RhCoMnTa (I-4m2, tetragonal) | GGA-PBEsol | V/N 13 Å^3/atom
Mg2Co2Ga3 (C2/m), -2% biaxial strain in the (001) plane | PET-OMat-S (machine-learned potential) | V/N 15 Å^3/atom
ordered YSn₀.₇₅Si₁.₂₅ (C2, monoclinic) | SevenNet-l3i5 (machine-learned potential) (remark: doubtful: it relaxed to a cell whose proportions differ from the given one's by over 8%) | V/N 23 Å^3/atom
Pd₅Zr₃ (P4/mmm, tetragonal) | r²SCAN | V/N 18 Å^3/atom
FeCs₃O₄ (I4/mmm, tetragonal) | MACE-MPA-0 (machine-learned potential) | V/N 23 Å^3/atom
Ni₂Zr₃Si₃Ge (Cm, monoclinic) | PET-OMat-S (machine-learned potential) | V/N 16 Å^3/atom
Ni₄LaCaGe₄ (P4/mmm, tetragonal) | HSEsol | V/N 16 Å^3/atom
IrFe₂Mn₃Si₆ (C2/m, monoclinic) | r²SCAN | V/N 11 Å^3/atom
SnPbSeTe (Pmm2, orthorhombic) | GGA-PBEsol | V/N 30 Å^3/atom
PtRu₅W₂ (Amm2, orthorhombic) | HSE | V/N 14 Å^3/atom
monoclinic yttrium oxide | GGA-PBEsol | V/N 13 Å^3/atom; vs lab value: Y2O3 (Ia-3): volume = 14.81 Å³/atom (diffraction)
full-Heusler GaCo₂V | PET-OMat-S (machine-learned potential) | V/N 12 Å^3/atom; vs lab value: volume = 12.08 Å³/atom (diffraction)
cinnabar CdTe (P3121) | GGA-PBEsol | V/N 30 Å^3/atom; vs lab value: CdTe (F-43m): volume = 34.01 Å³/atom (diffraction)
Al₂TiSr₃O₉ (P-3m1, trigonal), uniaxially strained by +2% along [0001] | GGA-PBEsol | V/N 11 Å^3/atom
C12H4I4O2S4 (P-1) | r2SCAN+D4 | V/N 17 Å^3/atom; vs lab value: volume = 17.76 Å³/atom (300 K, diffraction)
Zr5Ge3 (P63/mcm), +2% biaxial strain in the (0001) plane | r²SCAN | V/N 20 Å^3/atom